C12H8O2 (P2_1/c, no. 14) | r2SCAN+rVV10 | volume: 9.2 Å^3/atom [expt.: volume 9.69 Å³/atom (100 K, diffraction)]
Ti2RuRh (Fm-3m, no. 225) | r2SCAN | volume: 14.5 Å^3/atom
ZnCoI4 (I41/a) | r2SCAN+U+rVV10 | volume: 35.7 Å^3/atom
Tl3Sb2AsTe6 (C2/m) | r2SCAN+rVV10 | volume: 32.2 Å^3/atom
FeIr (R-3m, no. 166) | r2SCAN | volume: 13.3 Å^3/atom
Sc5NiIn4 (P4/mmm, no. 123) | r2SCAN | volume: 21.0 Å^3/atom
Ce3AlTiS7 (P6_3, no. 173) | r2SCAN | volume: 22.6 Å^3/atom
CuSbSe (P2_13, no. 198) | r2SCAN | volume: 20.9 Å^3/atom
AgScP2O7 (C2, no. 5) | r2SCAN | volume: 12.1 Å^3/atom
Na2SnCl6 (P2_1/c, no. 14) | r2SCAN+rVV10 | volume: 24.1 Å^3/atom
CsFe2Br8 (C2/m) | r2SCAN+U+rVV10 | volume: 35.3 Å^3/atom
Mg2CuAg (P4/mmm) | r2SCAN | volume: 16.6 Å^3/atom
delafossite KErSe2 | r2SCAN+rVV10 | volume: 27.9 Å^3/atom
Na2CuIrF7 (Imma) | r2SCAN | volume: 12.6 Å^3/atom
C12S2Cl10 (C2/c) | r2SCAN+rVV10 | volume: 17.8 Å^3/atom [expt.: volume 18.77 Å³/atom (298 K, diffraction)]
KCrSnO4 (Pm, no. 6) | r2SCAN+U | volume: 14.8 Å^3/atom
Fe2Te4O11 (P2_1/c, no. 14) | r2SCAN+U | volume: 14.5 Å^3/atom [expt.: volume 14.27 Å³/atom (diffraction)]
Ti3MoGa4 (Pmn2_1, no. 31) | r2SCAN | volume: 15.3 Å^3/atom
K2Cu2OsO6 (R-3m, no. 166) | r2SCAN | volume: 13.9 Å^3/atom
CoRuO4 (I4_1md, no. 109) | r2SCAN+U | volume: 9.6 Å^3/atom
LiTl3Mn2Br9 (P-3m1, no. 164) | r2SCAN+U+rVV10 | volume: 28.2 Å^3/atom
ErPd2Sn (Fm-3m) | r2SCAN | volume: 18.8 Å^3/atom [expt.: volume 18.67 Å³/atom (diffraction)]
HfTaN3 (Pnma) | r2SCAN | volume: 10.6 Å^3/atom
ordered K0.5Na0.5AlH4 (R-3m, no. 166) | r2SCAN | volume: 13.6 Å^3/atom